First-principles data

## Sr3BiN (space group Pm-3m)
r²SCAN results
bulk modulus: 48 GPa

## NaZnAl (space group Pnma)
r²SCAN results
bulk modulus: 43 GPa

## type-I clathrate Ba4Au3Si20
r²SCAN results
bulk modulus: 85 GPa

## A15 Nb3Ga
r²SCAN results
bulk modulus: 172 GPa
measured: bulk modulus 198 GPa (powder)

## Mg3Te2Se (space group Cmc21)
r²SCAN+rVV10 results
bulk modulus: 42 GPa

## Ca3Cu2Ge3 (space group Cmcm)
r²SCAN results
bulk modulus: 65 GPa

## Zr2Se2S (space group C2/m)
r²SCAN+rVV10 results
bulk modulus: 81 GPa

## MgNiMn3O8 (space group Pmn21)
r²SCAN+U results
bulk modulus: 165 GPa

## YZn12 (space group I4/mmm)
r²SCAN results
bulk modulus: 95 GPa

## Sr3YIr8 (space group P-4m2)
r²SCAN results
bulk modulus: 167 GPa

## La2Y2Rh3 (space group C2/m)
r²SCAN results
bulk modulus: 61 GPa

## LiPd4Bi (space group C2/m)
r²SCAN results
bulk modulus: 124 GPa

## LiTi4N5 (space group C2/m)
r²SCAN results
bulk modulus: 253 GPa

## CrF3 (space group R-3c)
r²SCAN+U results
bulk modulus: 45 GPa
measured: bulk modulus 29.2 GPa

## Ra3Co(CN)3 (space group P63/m)
r²SCAN results
bulk modulus: 50 GPa

## CaCo2O4 (space group Pmmn)
r²SCAN+U results
bulk modulus: 164 GPa

## KZn2(BO3)Br2 (space group R32)
r²SCAN results
bulk modulus: 35 GPa

## Mg2Ge3O8 (space group C2/m)
r²SCAN results
bulk modulus: 164 GPa

## CuMg14CdO16 (space group Pmmm)
r²SCAN+U results
bulk modulus: 166 GPa

## wilkmanite (Ni3Se4) (space group C2/m)
r²SCAN results
bulk modulus: 82 GPa

## Ta2BC (space group R-3m)
r²SCAN results
bulk modulus: 301 GPa

## DyVO3 (space group Pnma)
r²SCAN results
bulk modulus: 203 GPa

## Sc5ZrC4 (space group C2/m)
r²SCAN results
bulk modulus: 118 GPa

## MgSe2O5 (space group Pbcn)
r²SCAN results
bulk modulus: 64 GPa

## Cd2GeSe4 (space group I-4)
r²SCAN+rVV10 results
bulk modulus: 38 GPa

## NbNiAs (space group Pnma)
r²SCAN results
bulk modulus: 201 GPa

## chromatite (CaCrO4)
r²SCAN results
bulk modulus: 80 GPa
measured: bulk modulus 103.7 GPa (powder, energy-dispersive X-ray diffraction in a diamond anvil cell)

## SrPbGeO5 (space group P-1)
r²SCAN results
bulk modulus: 94 GPa

## Nd2GeBr2 (space group P-3m1)
r²SCAN+rVV10 results
bulk modulus: 28 GPa

## half-Heusler ZrNiSn (space group F-43m)
r²SCAN+rVV10 results
bulk modulus: 136 GPa

## Nb6InC4 (space group Cmcm)
r²SCAN results
bulk modulus: 223 GPa

## chalcopyrite CuGaTe2
r²SCAN results
bulk modulus: 55 GPa
measured: bulk modulus 44 GPa (chalcopyrite)